| formula | symmetry | experiment | theory | volume [Å³ per atom] |
|---|---|---|---|---|
| Ba2BiInS5 | #36 | volume 27.36 Å³/atom (293 K, diffraction) | RPBE | 29.5 |
| KEuPSe4 | #11 | volume 29.30 Å³/atom (173 K, diffraction) | optB86b-vdW | 28.7 |
| CsCl-type ScCu | - | volume 17.26 Å³/atom (diffraction) | BLYP | 17.9 |
| β-Ti3Au | Pm-3n | volume 16.54 Å³/atom (diffraction) | PBE+D3 | 15.9 |
| full-Heusler Co2MnSi | - | volume 11.09 Å³/atom (diffraction) | rev-vdW-DF2 | 11.0 |
| L12 YPt3 | - | volume 16.84 Å³/atom (diffraction) | r²SCAN+rVV10 | 17.0 |
| Heusler Co2FeGe | - | - | revTPSS | 11.3 |
| orthopyroxene-type MnGeO3 | - | volume 12.20 Å³/atom (diffraction) | revPBE | 13.2 |
| calcite (CaCO3) | - | volume 12.24 Å³/atom (diffraction) | rVV10 | 12.4 |
| (NH4)6Sb4(SO4)3F12 | P3 | - | HSE06+D3 | 10.2 |
| Heusler Pd2HfAl | - | - | vdW-DF3-opt2 | 16.2 |
| Ag3CuS2 | I41/amd | volume 18.41 Å³/atom (diffraction) | PBEsol | 17.1 |
| Cu2MnAl Heusler alloy | - | volume 13.17 Å³/atom (diffraction) | r2SCAN | 12.9 |
| CeNi2Al3 | P6/mmm | - | r²SCAN+rVV10 | 15.9 |
| α-Bi2O3 | P21/c | volume 16.51 Å³/atom (diffraction) | PBEsol | 16.3 |
| NaCl-type InTe | - | volume 29.22 Å³/atom (diffraction) | AM05 | 29.4 |